{"compound": "Ba15Be4O12Te7", "space_group": "P-3m1", "method": "hybrid DFT (HSE06)", "calculated least direct gap [eV]": 1.55}
{"compound": "Ra3Pd2PtCd3", "space_group": "P-62m", "method": "linear response in PBEsol", "electron-phonon coupling λ": 0.29}
{"compound": "Li2BaSiS4", "space_group": "I-42m", "method": "hybrid DFT (HSE06)", "calculated least direct gap [eV]": 3.71}
{"compound": "AcTaSiO6", "space_group": "P312", "method": "hybrid DFT (HSE06)", "calculated band gap [eV]": 5.14}
{"compound": "Ca4Rh7P6", "space_group": "Im-3m", "method": "a learned potential, Reuss's bound at 300 K, on a structure that the potential relaxed and DFT didn't", "Reuss bulk modulus at 300 K by a learned potential [GPa]": 129.2}
{"compound": "KPt4Ga4", "space_group": "I422", "method": "DFT (r2SCAN)", "net magnetic moment [μB/atom]": 0.00}
{"compound": "Th2PoTe", "space_group": "Fm-3m", "method": "DFT (r2SCAN)", "phonon-limited resistivity at 300 K along the best direction in r2SCAN [μΩ cm]": 9.26, "ratio of the highest to the lowest resistivity by direction in r2SCAN": 1, "phonon-limited resistivity at 77 K by Ziman's formula in r2SCAN [μΩ cm]": 1.89, "rise of the phonon-limited resistivity with temperature at 300 K in r2SCAN [% per K]": 0.345, "Drude lifetime of the electrons at 300 K in r2SCAN [fs]": 32.6, "plasma energy in r2SCAN [eV]": 4.03}
{"compound": "Bi2Te", "space_group": "P-3m1", "method": "DFT (r2SCAN)", "net magnetic moment [μB/atom]": 0.00}
{"compound": "Cs2CrCl6", "space_group": "I4/mmm", "method": "r²SCAN+rVV10", "density [g/cm³]": 3.44, "energy above competing phases [meV/atom]": 31, "cohesive energy [eV/atom]": 3.29}
{"compound": "CsAg2As", "space_group": "R-3m", "method": "DFT (PBE)", "net magnetic moment [μB/atom]": 0.00}
{"compound": "Li2CrF4", "space_group": "C2/m", "method": "r²SCAN+U", "remark": "the magnetic order is undecided", "largest atomic moment [μB]": 3.07, "magnetisation [T]": 0.60, "lead of parallel spins over the best other order [meV per magnetic atom]": 0.0}
{"compound": "SrIn2", "space_group": "P6_3/mmc", "method": "DFT (r2SCAN)", "share of sunlight that a flat surface absorbs [%]": 40, "plasmonic quality −ε1/ε2 at 633 nm": 0.27, "reflectance at 633 nm [%]": 71, "transmittance of daylight through a film 10 nm thick [%]": 14, "contrast of the reflectance between polarisations at 633 nm [points]": 10, "ratio of the second-greatest to the greatest of the three principal plasma energies": 1}
{"compound": "K4Ge3Te6", "space_group": "C2", "method": "DFT (r2SCAN)", "calculated band gap [eV]": 1.38}
{"compound": "CsPb2Ta3O10", "space_group": "P4/mmm", "method": "DFT (r2SCAN)", "density [g/cm³]": 8.57, "energy above competing phases [meV/atom]": 14, "cohesive energy [eV/atom]": 6.28}
{"compound": "KAlO2", "space_group": "P41212", "method": "r²SCAN+rVV10", "net magnetic moment [μB/atom]": 0.00}
{"compound": "AgI", "space_group": "P3m1", "method": "DFT (r2SCAN)", "remark": "without LO-TO splitting", "highest zone-center phonon frequency [cm-1]": 122, "lab value": "AgI (P63mc): highest zone-centre phonon = 112 cm⁻¹ (nanostructure, Raman scattering)"}
{"compound": "Ba3SbBr3", "space_group": "Pm-3m", "method": "hybrid DFT (HSE06)", "calculated band gap [eV]": 1.55}
{"compound": "AgCdVO4", "space_group": "P1", "method": "DFT (r2SCAN)", "density [g/cm³]": 5.69, "energy above competing phases [meV/atom]": 38, "cohesive energy [eV/atom]": 4.58}
{"compound": "ScFeIr6", "space_group": "Fm-3m", "method": "DFT (r2SCAN)", "formation energy [eV/atom]": -0.35}
{"compound": "LaAuBi", "space_group": "P63/mmc", "method": "r²SCAN+rVV10", "volume [Å³/atom]": 28.1}
{"compound": "Ca3LuPd4", "space_group": "Im-3m", "method": "PBEsol, at 300 K with vibrations", "volume at 300 K with vibrations by PBEsol [Å³ per atom]": 20.66}
{"compound": "TaNb2O3", "space_group": "P-62m", "method": "DFT (r2SCAN)", "root-mean-square Fermi velocity [10⁵ m/s]": 3.90}
{"compound": "La2C2S", "space_group": "C2/m", "method": "DFT (r2SCAN)", "volume [Å³/atom]": 20.5}
{"compound": "ScOI", "space_group": "Pmmn", "method": "vdW-DF-cx", "density [g/cm³]": 4.58, "energy above competing phases [meV/atom]": 30}
{"compound": "PbScInS4", "space_group": "Pnma", "system": "temperature: 300", "method": "Boltzmann equation in r²SCAN+rVV10", "mean width of the phonons, as a share of their frequency, in r2SCAN with dispersion forces at 300 K [%]": 9.6}
{"compound": "Ta5O11", "space_group": "P-4m2", "method": "r²SCAN+rVV10", "least plasma energy over polarisations [eV]": 0.18, "share of sunlight that a flat surface absorbs [%]": 58, "plasmonic quality −ε1/ε2 at 633 nm": 0.00, "reflectance at 633 nm [%]": 37, "transmittance of daylight through a film 10 nm thick [%]": 86, "contrast of the reflectance between polarisations at 633 nm [points]": 27}
{"compound": "Sr2GaNbO6", "space_group": "I4/m", "method": "DFT (r2SCAN)", "mean electron effective mass [m_e]": 1.89}
{"compound": "Li5Nb5W3O24", "space_group": "P1", "method": "DFT (r2SCAN)", "volume [Å³/atom]": 11.4}
{"compound": "NaPtH2", "space_group": "P4/mmm", "method": "DFT (PBEsol)", "phonon-limited resistivity at 300 K along the best direction [μΩ cm]": 2.59, "ratio of the highest to the lowest resistivity by direction": 6.53, "phonon-limited resistivity at 77 K by Ziman's formula [μΩ cm]": 0.53, "rise of the phonon-limited resistivity with temperature at 300 K [% per K]": 0.51, "Drude lifetime of the electrons at 300 K [fs]": 29.3, "plasma energy in PBEsol [eV]": 6.80}
{"compound": "ordered CuTe0.5Se0.5", "space_group": "P4mm", "method": "r²SCAN+rVV10", "width of the clear window above the lowest plasmon [eV]": 0.00, "width of the hyperbolic range of photon energy [eV]": 0.00, "chroma C*": 60, "lightness L*": 79, "redness a*": 20, "yellowness b*": 57}
{"compound": "NaSiO", "space_group": "P-3m1", "method": "hybrid DFT (HSE06)", "calculated band gap [eV]": 0.14}
{"compound": "Nb2O2Cl3F", "space_group": "C2", "method": "r²SCAN+rVV10 with independent particles and HSE06's gap, at long wavelengths", "long-wave birefringence by independent particles": 0.449, "long-wave refractive index by independent particles": 2.20}